According to GGA-PBE, Cs4RbGdSe4 [Pmmn] has a volume of 50.2 Å³ per atom.
At the r²SCAN level, AuTl3 [Pm-3m] shows a calculated band gap of 0.00 eV.
At the PBEsol+DMFT at 600 K with a fixed double counting level, cubic Laves phase HfFe2 (double counting: fixed, kelvin: 600) shows a magnetic ions' share of the states at the poorer edge of the gap by DMFT, taken as 0 if there is no gap or a wide band sets it of 0.0 %.
At the r²SCAN level, ThAs [Fm-3m] shows a bulk modulus of 106 GPa. As measured, ThAs (Fm-3m) has a bulk modulus of 118 GPa (high-pressure X-ray diffraction).
According to HSE06, cubic Ag2O [Pn-3m] has a magnetic moment of 0.00 μB per atom.
According to r²SCAN, Na2EuSiO4 [I-42m, No. 121] has a calculated least direct gap of 0.76 eV.
According to PBEsol+DMFT at 600 K, paramagnetic, VCl3 [P63/mcm, No. 193] (double counting: following, kelvin: 600) has a gap of the paramagnet by DMFT of 0.0 eV, a paramagnet's largest lasting local moment along one axis by DMFT of 1.9 μB and a largest instantaneous local moment along one axis by DMFT of 2.21 μB. Measurements on VCl3 (R-3) find a band gap of 2.08 eV (film, 1 layer, 4.3 K, scanning tunnelling spectroscopy).
At the GGA-PBE level, ThCr2Si2-type HoIr2Si2 shows a density of 12.19 g/cm³, an energy above competing phases of -94 meV/atom and a states at Fermi level of 0.39 per eV per atom.